DFT results

[r²SCAN+rVV10] Cu2HfI6 in Pc: bulk elastic modulus = 14 GPa
[r2SCAN] WC-type CTa in P-6m2: V/N = 11.6 Å^3/atom; vs measured: CTa (Fm-3m): volume 11.04 Å³/atom (diffraction)
[r2SCAN] Sc4Zr2Cu8Be12Zn3 in C2/m: V/N = 12.5 Å^3/atom
[r2SCAN] LaMgSe3TeY in Pnma: calculated bandgap = 2.42 eV
[r2SCAN] Na2LiTi3C3 in Cmcm: V/N = 17.0 Å^3/atom
[r2SCAN] LuMoS24Sc22Se24 in P1, (011) surface: surface energy = 0.24 J/m2
[r2SCAN] B4SnTa4 in Immm: net spin moment = 0.00 Bohr magnetons per atom
[HSE06] ScSe2SiTe in P-1: calculated bandgap = 1.64 eV
[r2SCAN] Sr5Ga6O14 in P21/c: bulk elastic modulus = 97 GPa
[r²SCAN+rVV10] Li3InTe3 in Cmc21: net spin moment = 0.00 Bohr magnetons per atom
[r2SCAN] Al6Be2Ru3Sc in P6/mmm, (10-10) surface: surface energy = 2.03 J/m2
[r²SCAN+U] paramontroseite O2V: shear modulus = 73 GPa, Young's modulus (Y) = 187 GPa
[HSE06] CNi3Zn in Pm-3m: calculated bandgap = 0.00 eV
[r²SCAN, with the LDA for the positron] Sc2Se3 in R-3c: defect-free positron lifetime τ_bulk = 236 ps
[r2SCAN] HfO3Tl2 in P2_1/m: weighted surface energy of the Wulff shape = 0.25 J/m2, fraction of the Wulff shape covered by the predominant {hkl} family = 39 %, flatness of the equilibrium crystal shape = 1.04, elongation of the Wulff shape = 2.5, sphericity of the Wulff shape = 0.78, E_f of a 5 nm nanoparticle = -2.120 eV atom⁻¹
[r2SCAN] KPt2 in Fd-3m, NSP calculation: V/N = 19.4 Å^3/atom
[PBEsol] Cu4O3(O2) in P-4m2, (100) surface: E_vac − E_F = 4.69 eV
[r2SCAN] Al4C3LaN in P-1, (210) surface: E_ad (intact CH4, r2SCAN) = -0.17 eV
[r2SCAN] Ga4Li3SbTe6 in R3: V/N = 29.7 Å^3/atom
[r2SCAN] Hf3GaC2 in P63/mmc: shear modulus = 130 GPa, Young's modulus (Y) = 311 GPa
[LDA] Cu4ThZn in F-43m: calculated bandgap = 0.00 eV
[r2SCAN] Ge2SiZr5 in I4/mcm: formation energy per atom = -0.84 eV atom⁻¹
[r²SCAN+rVV10] Al2Ba2Se5 in Pbca, (100) surface: surface energy = 0.47 J/m2
[r2SCAN] AlGa2Zr in P-3m1: V/N = 17.0 Å^3/atom
[r2SCAN] MgO6Sn2Sr in R-3: formation energy per atom = -2.34 eV atom⁻¹
[r2SCAN] LiO4Ru2 in Pnma (remark: the magnetic order is undecided): net spin moment = 0.00 Bohr magnetons per atom
[r2SCAN] In2N4SnZn in Pmn2_1: shear modulus = 62 GPa, Young's modulus (Y) = 163 GPa
[r2SCAN] AgAu13Cu8Pd2 in P4mm, (102) surface: surface energy = 1.13 J/m2
[r2SCAN] GaHIn2O5 in Pmn2_1: V/N = 11.3 Å^3/atom
[r2SCAN] C16Hf15Mo in P6_3/mmc: shear modulus = 197 GPa, Young's modulus (Y) = 469 GPa
[HSE06] Al18F2Mg5Na2O32 in R-3m: calculated bandgap = 5.59 eV
[r2SCAN] Cu4P2Rb in R-3m: shear modulus = 30 GPa, Young's modulus (Y) = 78 GPa